RPA@r2SCAN predicts that HfRhPtAu (Pmmm) has a ΔHf of -0.84 eV per atom. LDA gives hexagonal vanadium disilicide (+2% biaxial strain in the (11-20) plane, other dimensions held) an average DOS within approximately ±0.2 eV of the Fermi level of 0.614 states/eV per atom, an E(ε) − E(0) of 15.09 meV/atom and an average in-plane stress (tensile positive) of 9.389 GPa. r2SCAN predicts that pyrite-type lead(IV) oxide (remark: without LO-TO splitting) has a highest Γ-point phonon frequency of 556 1/cm. When PbO2 (P42/mnm) is measured, the highest zone-centre phonon is 653 cm⁻¹ (Raman). r2SCAN+D4 gives monoclinic Cs2K3LiF6 (C2) (remark: doubtful: it includes the strain energy of another functional's geometry) a ΔHf of -2.88 eV per atom. r2SCAN gives orthorhombic CsLiTe (Pnma) a static εr of 7.5. PBEsol+D3(BJ) predicts that MgCdO2 (Pmmn) has a calculated band gap Eg of 1.03 eV. HSE06 gives monoclinic WAlO4 (C2/m) (+2% biaxial strain in the (001) plane) a calculated band gap Eg of 2.27 eV. PBEsol gives Sr2Sn (Fm-3m) a mh* (harmonic average over directions) of 0.445 m_e, a G_Hill of 16.25 GPa, a Hill-averaged Young's modulus of 40.54 GPa, a C11 of 54.80 GPa and a C12 of 12.71 GPa. TM gives trigonal TiWS2Te2 (P3m1) an average DOS within approximately ±0.2 eV of the Fermi level of 0.353 states/eV per atom. HSE06 gives cubic Ti2WPt (Fm-3m) a frequency of the lowest Γ-point optical mode (negative values denote imaginary frequencies) of 170.0 1/cm. HSE06 predicts that ZnReO3 (R-3) has an average volume per atom of 10.2 Å³/atom. HSE06 predicts that monoclinic Rb2Cs2Zn4AsP3 (Cm) has a ΔHf of -0.48 eV per atom.